First-principles data

revPBE+D3 gives monoclinic double perovskite NbYbSr2O6 a volume of 13.9 Å³ per atom. In experiments on NbYbSr2O6 (P21/c), the volume is 13.83 Å³/atom (295 K, diffraction).